DFT results

Ge2NiPt (Pmn2_1), (100)-oriented surface, thickness t = 7.2 Å by DFT (PBEsol) -> surface energy σ 1.52 J/m²
K2N9Na (C2/m) by DFT (PBEsol) -> low-frequency dielectric constant 4.7
Cd2S3TeZn2 (Pm) by DFT (PBE) -> formation energy per atom -0.62 eV per atom
hexagonal Pd2Ge (P-62m) by DFT (PBEsol) -> volume 14.7 A^3/atom
SrC2N2S2 (C2/c) by DFT (PBEsol) -> density ρ 2.603 g/cm³, mean distance to the closest neighbouring atom 1.519 Å, a 9.954 Å, lattice parameter b 6.521 Å, unit-cell edge length c 8.011 Å, conventional-cell β 90.55 degrees; vs experimental value: a = 9.855, b = 6.629, c = 8.196 Å (diffraction, on the paper's own axes)
AlGaP2 (Cm) by PET-OMAD-S (machine-learned potential) -> volume 20.3 A^3/atom
NbO8TaW2 (Cmmm) by DFT-LDA -> volume 11.0 A^3/atom
LaLuO3 (Pnma), (001) surface, 11.6 Å film by DFT (PBEsol) -> electron affinity 1.90 eV